First-principles data

| formula | space group | theory | volume [Å³ per atom] | lab value |
|---|---|---|---|---|
| InZn3CuS5 | C222_1, no. 20 | DFT (r2SCAN) | 20.2 | - |
| sudburyite (PdSb) | P63/mmc | DFT (r2SCAN) | 20.6 | volume 20.10 Å³/atom (diffraction) |
| CdNi2Nd2 | P4/mbm, no. 127 | DFT (r2SCAN) | 21.4 | volume 21.33 Å³/atom (diffraction) |
| BaPd2S4 | P21/m | r²SCAN+rVV10 | 22.0 | - |
| Ni4MnEr | F-43m, no. 216 | DFT (r2SCAN) | 13.4 | - |
| GaInMgS4 | I-4, no. 82 | r²SCAN+rVV10 | 23.1 | - |
| Sn4Na3S8 | C2/m, no. 12 | r²SCAN+rVV10 | 22.8 | - |
| Os2Ta | Cmcm, no. 63 | DFT (r2SCAN) | 15.4 | - |
| CsNaF2 | P4/nmm | r²SCAN+rVV10 | 19.1 | - |
| Ga2SnTe | I-42d | hybrid DFT (HSE06) | 30.1 | - |
| Tl2ZnSc3 | P4/mmm, no. 123 | DFT (r2SCAN) | 21.4 | - |
| SnTiCa2O6 | P2_1/c, no. 14 | DFT (r2SCAN) | 11.8 | - |
| Ir2Hf | I4_1/amd, no. 141 | r²SCAN+rVV10 | 15.8 | - |
| Pt3SrO6 | Cmmm, no. 65 | DFT (r2SCAN) | 12.4 | - |
| NiPt2Ge | P4/mmm, no. 123 | DFT (r2SCAN) | 13.9 | - |
| Ho6SbO12 | R-3, no. 148 | DFT (r2SCAN) | 13.3 | - |
| Mg2TeSe | P-4m2 | r²SCAN+rVV10 | 29.5 | - |
| BeLiRbTe2 | Cmme, no. 67 | r²SCAN+rVV10 | 27.9 | - |
| perovskite ZrBaS3 | Pnma, no. 62 | r²SCAN+rVV10 | 24.9 | - |
| La6Ge3N2 | I4/mmm | DFT (r2SCAN) | 27.3 | - |
| InGeTe3 | P-31m | HSE06+D3 | 29.7 | - |
| AlGa2Er6 | Pnma, no. 62 | r²SCAN+rVV10 | 24.4 | - |
| W2V2TaSi10 | P6_222, no. 180 | DFT (r2SCAN) | 13.3 | - |
| TiCaO3 | R-3c, no. 167 | B3LYP | 11.4 | TiCaO3 (Pnma): volume 11.18 Å³/atom (diffraction) |